PET-OMAD-S (machine-learned potential) run on RhLiZnGa (No. 6), 1 + 1 superlattice finished: Voigt–Reuss–Hill shear modulus = 46.81 GPa, E_Hill = 122.4 GPa, highest zone-center phonon frequency of the computed cell = 468.5 cm⁻¹, VRH Poisson's ratio = 0.308, polycrystalline P-wave velocity = 4.722 km s⁻¹, polycrystalline shear wave velocity = 2.488 km s⁻¹
PET-OMAD-S (machine-learned potential) run on Sr₂InSi (No. 38) finished: Voigt–Reuss–Hill shear modulus = 21.89 GPa, E_Hill = 54.03 GPa, VRH Poisson's ratio = 0.234, polycrystalline P-wave velocity = 3.836 km s⁻¹, polycrystalline shear wave velocity = 2.260 km s⁻¹, elastic Debye temperature θD = 237.8 K
PET-OMat-S+D3(BJ) (machine-learned potential) run on wurtzite zinc oxide (No. 186) finished: Voigt–Reuss–Hill shear modulus = 43.44 GPa, E_Hill = 117.7 GPa, elastic constant C11 = 194.8 GPa, elastic constant C12 = 111.1 GPa, elastic constant C13 = 100.3 GPa, elastic constant C33 = 207.7 GPa [lab value: shear modulus 45.5 GPa (single crystal, 298 K), Young's modulus 124 GPa (wurtzite, Voigt average from measured single-crystal stiffnesses), C11 209.7 GPa (single crystal, 300 K), C12 120 GPa (zincite, single crystal, 298 K), C13 105.1 GPa (single crystal), C33 218 GPa (zincite, single crystal, 298 K)]
DFT (PBEsol) run on Hg2SeS (P-4m2), 1 + 1 superlattice finished: Voigt–Reuss–Hill shear modulus = 14.43 GPa, E_Hill = 39.82 GPa, VRH Poisson's ratio = 0.380, polycrystalline P-wave velocity = 3.093 km s⁻¹, polycrystalline shear wave velocity = 1.359 km s⁻¹, elastic Debye temperature θD = 151.8 K
SevenNet-l3i5 (machine-learned potential) run on Mg2YLuAu4Zn4 (P2/c), 2 + 2 superlattice finished: Voigt–Reuss–Hill shear modulus = 15.31 GPa, E_Hill = 43.14 GPa, VRH Poisson's ratio = 0.409, polycrystalline P-wave velocity = 3.205 km s⁻¹, polycrystalline shear wave velocity = 1.257 km s⁻¹, elastic Debye temperature θD = 157.7 K
r2SCAN+rVV10 run on rock-salt lead(II) sulfide finished: Voigt–Reuss–Hill shear modulus = 33.11 GPa, E_Hill = 84.06 GPa, elastic constant C11 = 148.8 GPa, elastic constant C12 = 16.73 GPa, elastic constant C44 = 20.05 GPa, VRH Poisson's ratio = 0.269 [lab value: shear modulus 32.6 GPa (galena, isotropic mean value for mineral), Young's modulus 71.5 GPa (galena), C11 127 GPa (rock salt, 300 K), C12 29.8 GPa (300 K), C44 24.8 GPa (300 K), Poisson's ratio 0.276 (isotropic average of measured elastic constants)]
PET-OMat-S (machine-learned potential) run on Ca₂La₂Zn₂Al (No. 160), 4 + 4 superlattice finished: Voigt–Reuss–Hill shear modulus = 13.54 GPa, E_Hill = 35.40 GPa, VRH Poisson's ratio = 0.307, polycrystalline P-wave velocity = 3.392 km s⁻¹, polycrystalline shear wave velocity = 1.789 km s⁻¹, elastic Debye temperature θD = 194.0 K
PET-OMat-S (machine-learned potential) run on Ga₂SSe₂ (No. 109) finished: Voigt–Reuss–Hill shear modulus = 16.96 GPa, E_Hill = 41.92 GPa, elastic constant C11 = 64.12 GPa, elastic constant C12 = 15.03 GPa, elastic constant C13 = 10.33 GPa, elastic constant C33 = 43.49 GPa
MACE-MPA-0 (machine-learned potential) run on SrLiCuO₂ (No. 74), 1 + 1 superlattice finished: Voigt–Reuss–Hill shear modulus = 32.05 GPa, E_Hill = 84.05 GPa, highest zone-center phonon frequency of the computed cell = 700.5 cm⁻¹, VRH Poisson's ratio = 0.311, polycrystalline P-wave velocity = 5.183 km s⁻¹, polycrystalline shear wave velocity = 2.712 km s⁻¹
PET-OMat-S (machine-learned potential) run on TiCoPdIn (P4/nmm) finished: Voigt–Reuss–Hill shear modulus = 44.46 GPa, E_Hill = 120.5 GPa, elastic constant C11 = 176.8 GPa, elastic constant C12 = 97.12 GPa, elastic constant C13 = 136.4 GPa, elastic constant C33 = 181.5 GPa
EAM (force field) run on Mo2NiPt (P2/m), 2 + 2 superlattice (remark: doubtful: it relaxed to a cell whose proportions differ from the given one's by over 8%) finished: Voigt–Reuss–Hill shear modulus = 42.54 GPa, E_Hill = 116.8 GPa, VRH Poisson's ratio = 0.373, polycrystalline P-wave velocity = 4.107 km s⁻¹, polycrystalline shear wave velocity = 1.850 km s⁻¹, elastic Debye temperature θD = 252.5 K
MACE-MPA-0+D3(BJ) (machine-learned potential) run on GeSeS (No. 14), 2 + 2 superlattice finished: Voigt–Reuss–Hill shear modulus = 9.42 GPa, E_Hill = 23.83 GPa, VRH Poisson's ratio = 0.265